Within DFT (r2SCAN), calcium cyanamide (CaCN₂) in No. 166 is found to have a volume per atom of 14 Å3/atom. As measured, it has a volume of 14.54 Å³/atom (diffraction).
A (311)-oriented surface of Zn₄O₇B₂ in No. 210 was studied in DFT (r2SCAN), where its specific surface energy equals 0.9 J m-2.
Within DFT (r2SCAN), Mo₉Ta₄Sb₄ in No. 12 is found to have a formation energy per atom of 0.0 eV/atom.
Y2TeSe in R-3m was studied in r2SCAN+rVV10, where its formation energy per atom equals -1.8 eV/atom.